La6Gd2O11 (lanthanum gadolinium oxide) (P6_3/mmc, hexagonal), transition: Néel by HSE06 fit to orders → Curie-Weiss temperature from HSE06 energy mapping -88 K
Zn2RhO4 (Imma) by r2SCAN meta-GGA → density ρ 6.50 g/cm3, energy relative to competing phases 53 meV per atom, atomisation energy per atom 4.11 eV/atom
intermetallic CsAg (I4_1md, tetragonal), (1 0 2) facet by r2SCAN meta-GGA (remark: may be polar) → specific surface energy 0.1 J/m2
CaFe2O4 (P21) by r2SCAN+U → formation energy from the elements -2.1 eV/atom [measured: CaFe2O4 (Pnma): formation enthalpy -363.37 kcal/mol, or -2.251 eV/atom (298 K)]
K2Fe8O13 (potassium iron oxide) (R-3m, rhombohedral) by r2SCAN+U → magnetization M 0.2 Bohr magnetons per atom
BiSnF5 (Pbca) by r2SCAN+rVV10 → density ρ 6.61 g/cm3, energy relative to competing phases 21 meV per atom, atomisation energy per atom 4.05 eV/atom
Rb7Li5Cd3Mn2Fe2Se14 (Cm) by r2SCAN+rVV10 → compression modulus 28 GPa
AgBiO2 (silver bismuth oxide) (P2_1/m, monoclinic) by optB86b-vdW → formation energy from the elements -0.9 eV/atom
intermetallic CoRu2 (P-3m1, trigonal) by GGA-PBEsol → formation energy from the elements 0.1 eV/atom
BaAcGe3 (Fddd) by HSE06 hybrid DFT → formation energy from the elements -0.7 eV/atom
α-TeO2 (P41212), (101) surface by r2SCAN meta-GGA → ionization potential 6.3 eV
Cs2K3Ti2F13 (cesium potassium titanium fluoride) (Cm, monoclinic) by r2SCAN meta-GGA → density ρ 3.10 g/cm3, atomisation energy per atom 4.68 eV/atom
CrZrSe3F (P3m1, trigonal) by r2SCAN+rVV10 (remark: the magnetic order is undecided) → magnetization M 0.5 Bohr magnetons per atom
LuCo4Ge2 (lutetium cobalt germanide) (P4_2/mnm, tetragonal), (2 1 1) facet by r2SCAN meta-GGA → specific surface energy 1.6 J/m2
MgFe2Ni3Sb3 (magnesium iron nickel antimonide) (I-4m2, tetragonal) by r2SCAN meta-GGA → volume 17 Å³/atom
inverse Heusler Fe2CoGa by r2SCAN meta-GGA → volume 12 Å³/atom [measured: Fe2CoGa (Fm-3m): volume 11.99 Å³/atom (diffraction)]
Ag6MgMo10O33 (silver magnesium molybdenum oxide) (P1, triclinic) by the RPA on the spins' coupling (on r2SCAN+U's orbitals) (remark: too small to rank the orders) → energy of antiparallel relative to parallel spins in the random phase approximation -1 meV per magnetic atom
LiAgGeO2 (P1, triclinic) by r2SCAN meta-GGA → volume 11 Å³/atom
Li2NiRh5B2 (lithium nickel rhodium boride) (P4/mbm, tetragonal), (1 0 0) facet by r2SCAN meta-GGA → vacuum work function 3.8 eV
VO2 (vanadium(IV) oxide) (Pmn2_1, orthorhombic) by r2SCAN+U → volume 10 Å³/atom [measured: VO2 (P21/c): volume 9.79 Å³/atom (diffraction)]
Mn9Rh9C2 (manganese rhodium carbide) (P4_2/m, tetragonal) by r2SCAN meta-GGA → largest atomic magnetic moment 4.06 μB, magnetic polarization J 1.74 T, absolute spin polarisation at the Fermi level 86 %, energy change from FM to the most stable non-FM ordering 35.5 meV per magnetic atom
RbAgFeF6 (rubidium silver iron fluoride) (I-4m2, tetragonal) by HSE06 hybrid DFT → volume 17 Å³/atom
HfMn4P2 (hafnium manganese phosphide) (P4_2/mnm, tetragonal) by r2SCAN meta-GGA → volume 13 Å³/atom
Pb2PoS (R-3m, rhombohedral), (21-34) facet by r2SCAN+rVV10 → specific surface energy 0.4 J/m2